formula; symmetry; method; remark; energy of formation [eV per atom]; observed
CaGeO3; R-3; PBEsol; -; -2.35; CaGeO3 (P-1): formation enthalpy -1280 kJ/mol (298 K, thermochemical tables)
rhombohedral Cd₂Zn₃S₂Te₃; No. 160; r2SCAN+SOC; doubtful: it includes the strain energy of another functional's geometry; -0.62; -
Fe2NiSn; F-43m; r2SCAN+rVV10; -; -0.03; -
HfAuAl; F-43m; PBEsol; -; -0.54; -
hexagonal Ag-Cu compound Ag₃Cu; No. 194; SOGGA; -; 0.08; -
rhombohedral NbMoCN; No. 160; HSE06; -; -0.46; -
InGa2AlAs4; Pmm2; PBEsol; -; -0.30; -
tetragonal iron cobalt germanide Fe₂CoGe; No. 123; PET-OMat-S (machine-learned potential); -; -0.10; -
rhombohedral Y-Nb-Al compound YNb₃Al₈; No. 160; r2SCAN+SOC; -; -0.38; -
tetragonal AgPbTeF; No. 129; rev-vdW-DF2; -; -1.01; -
tetragonal lanthanum zinc antimonide LaZn₂Sb; No. 123; r2SCAN+SOC; -; -0.45; -
tetragonal Mo-Ir-Ni compound Mo₂IrNi; No. 123; r2SCAN; -; -0.15; -
MgGeN2; I-42d; PET-OMat-S (machine-learned potential); -; -0.61; -
orthorhombic Sn₂OFBr; No. 67; PBEsol+D3; doubtful: it includes the strain energy of another functional's geometry; -1.55; -
L12 NiAu₃; -; PBEsol; -; 0.08; -
tetragonal titanium copper silicide TiCuSi₂; No. 129; PET-OMat-S (machine-learned potential); -; -0.44; -
orthorhombic lutetium titanium germanide LuTiGe₄; No. 38; rev-vdW-DF2; doubtful: it includes the strain energy of another functional's geometry; -0.52; -
SnPtTe4; Imma; r2SCAN; -; -0.27; -
orthorhombic SnSi₅C₆; No. 25; HSE06; -; -0.07; -
Mg2CdTe2Se; Cmc21; WC; -; -0.76; -
monoclinic LiZnSO₄F; No. 15; BEEF-vdW; -; -1.84; -
tetragonal strontium iridium zinc carbide Sr₂IrZnC; No. 123; HSE06; doubtful: it includes the strain energy of another functional's geometry; -0.19; -
hexagonal lanthanum calcium silicide LaCaSi₄; No. 191; r2SCAN; -; -0.50; -
tetragonal titanium hafnium germanide TiHfGe; No. 129; PBEsol; -; -0.45; -
trigonal strontium lutetium zinc silicide SrLuZn₂Si₂; No. 164; PBEsol; -; -0.52; -
NaSrP; F-43m; PBEsol+D3; -; -0.84; -
rhombohedral lead magnesium zinc telluride Pb₃MgZnTe₅; No. 160; HSE06; -; -0.50; -
tetragonal LuPO₄; No. 125; LDA; doubtful: it includes the strain energy of another functional's geometry; -3.27; LuPO4 (I41/amd): formation enthalpy -1956 kJ/mol (powder, 298.15 K, oxide-melt solution calorimetry)
tetragonal Ti-Mo-Ru compound Ti₃MoRu₄; No. 123; PBEsol; -; -0.50; -
tetragonal La-Ag-Zn-Ga compound LaAgZnGa₂; No. 119; r2SCAN+D3(BJ)-ATM; -; -0.53; -
triclinic Au₂SnGeAs₂; No. 1; MACE-MPA-0 (machine-learned potential); -; -0.05; -
orthorhombic Zr-V-Al-Ga compound Zr₄V₄Al₃Ga; No. 38; SOGGA11; -; -0.30; -